Simulation summary

r2SCAN predicts that ZrSiSe4 (I41/amd) has an elastic constant C13 of 49.55 GPa, an elastic constant C33 of 193.2 GPa, an elastic constant C44 of 36.18 GPa, a Poisson's ratio (Hill average) of 0.292, a longitudinal speed of sound in a polycrystal of 4.931 km/s and a transverse speed of sound in a polycrystal of 2.671 km/s. MACE-MPA-0 (machine-learned potential) predicts that Zr2SiC (P63/mmc) ((0001) in-plane biaxial strain of -0.5%) has a volume of 16.1 Å³/atom. r2SCAN gives Sc4CoAg3 (P4/mmm) (+1.2% uniaxial strain along [001]) a density of states within about 0.2 eV of the Fermi level of 0.676 states/eV per atom, a spin polarisation near the Fermi level of 4.49 % and a largest spin moment on one atom of 1.416 μB. MGGAC gives Co5Si (Cmmm) (spins antiparallel between neighbouring (100) planes) a theoretical band gap of 0.00 eV. HSE06 predicts that ω-Ti has a volume of 16.9 Å³/atom. In the lab, Ti (P63/mmc) shows a volume of 17.66 Å³/atom (diffraction). r2SCAN predicts that Hf5Zn2Al (I4/mmm) (constrained to the Ti5Zn2Al lattice) has an elastic constant C33 of 262.6 GPa, an elastic constant C44 of 131.8 GPa, a Poisson's ratio (Hill average) of 0.337, a longitudinal speed of sound in a polycrystal of 4.785 km/s, a transverse speed of sound in a polycrystal of 2.373 km/s and an elastic Debye temperature of 315.4 K. PET-OMAD-S (machine-learned potential) predicts that AgInSe2 (R-3m) (+1% [11-20] uniaxial strain) has an energy relative to the unstrained cell of 0.412 meV/atom and a uniaxial stress, positive in tension of 0.624 GPa. PBEsol gives TiNiCu2 (P21/m) ((001) in-plane biaxial strain of -1%) a density of states within about 0.2 eV of the Fermi level of 0.686 states/eV per atom, an energy relative to the unstrained cell of 2.334 meV/atom and a mean in-plane stress, positive in tension of -3.021 GPa. WC gives AmO2 (I41/amd) (remark: doubtful: it includes the strain energy of another functional's geometry) an energy relative to the fluorite structure of 170.3 meV/atom. r2SCAN predicts that ordered Cd0.25Hg0.25Zn0.5Te (Cm) ((001) in-plane biaxial strain of -0.5%) has a lattice constant a of 14.86 Å, a lattice constant b of 4.454 Å, a lattice constant c of 7.779 Å, a density of 6.242 g/cm³, a mean distance to the nearest neighbour of 2.694 Å and a shortest distance from Cd to its first shell of neighbours of 2.793 Å. SevenNet-l3i5 (machine-learned potential) gives ScInS2 (R3m) a volume of 22.7 Å³/atom. PET-OMat-S (machine-learned potential) gives CsHgN3O6 (R3) ((0001) in-plane biaxial strain of -3%) an energy relative to the unstrained cell of 3.289 meV/atom and a mean in-plane stress, positive in tension of -1.119 GPa. HSE06+D3(BJ) gives C3HITe3 (P21/c) (at 4 GPa) a theoretical smallest direct gap of 1.418 eV. rVV10 predicts that C17H10N5O8Se4 (P-1) (on the lattice of C17H10N5O8S4) has a mean distance to the nearest neighbour of 1.252 Å and a mean distance from the Se site to its 2 nearest neighbours of 1.894 Å. r2SCAN gives ordered In0.25Ga0.75P0.25Sb0.75 (Amm2) ((100) plane strained biaxially by +3%, remaining dimensions unchanged) a mean distance to the nearest neighbour of 2.588 Å, a shortest distance from Sb to its first shell of neighbours of 2.659 Å and a longest distance from Sb to its first shell of neighbours of 2.884 Å. r2SCAN50 predicts that Pb2SnSTe2 (I4/mmm) (at 4.5 GPa) has a theoretical band gap of 1.78 eV. WC gives HfNiAgAl (F-43m) (constrained to the TiNiAgAl lattice) a density of states within about 0.2 eV of the Fermi level of 0.403 states/eV per atom, a mean Fermi velocity of 3.064 10⁵ m/s and a largest spin moment on one atom of 0.000 μB. HSE06 gives RbK4CuBi2 (R-3m) a bulk modulus of 14 GPa. r2SCAN-L gives BaCu3O4 (Cmmm) (+0.75% [001] uniaxial strain) (remark: doubtful) a largest spin moment on one atom of 0.475 μB. r2SCAN+D3(BJ) predicts that TiZnGa (P63/mmc) has a density of states within about 0.2 eV of the Fermi level of 0.361 states/eV per atom. PBEsol predicts that Y2CuZn4Ga3 (P-4m2) ((100) in-plane biaxial strain of +2%) has a density of states within about 0.2 eV of the Fermi level of 0.382 states/eV per atom, an energy relative to the unstrained cell of 6.815 meV/atom and a mean in-plane stress, positive in tension of 2.890 GPa. DD-RSH-CAM gives WOCl4 (I4) a theoretical band gap of 3.63 eV. rev-vdW-DF2 gives beta-InSe (remark: without LO-TO splitting) a highest zone-center phonon of 219 cm-1. In experiments on it, the highest zone-centre phonon is 227 cm⁻¹ (micro-Raman at room temperature). r2SCAN predicts that ordered NbSn1.5Ge0.5 (Fdd2) (+1.2% [001] uniaxial strain) has a longest distance from Ge to its first shell of neighbours of 2.875 Å and a mean transverse strain of -0.410 %.